Simulation summary

## In7Te (space group Fm-3m), -0.75% uniaxial strain along [110]
HSE results
remark: doubtful: the k-mesh, or the interpolation on it, may be too coarse
volume: 28 Å^3/atom

## Pb2HgSeTe2 (space group #44)
AM05 results
electronic DOS in a window of about ±0.2 eV centered on the Fermi energy: 0.342 states/eV per atom

## SnSe (space group P21/m)
rVV10 results
volume: 28 Å^3/atom
lab value: SnSe (Fm-3m): volume = 27.27 Å³/atom (diffraction)

## Pb6MoW3O18 (space group #146), cell parameters taken from Ba6MoW3O18
r²SCAN results
computed E_g^dir: 2.927 eV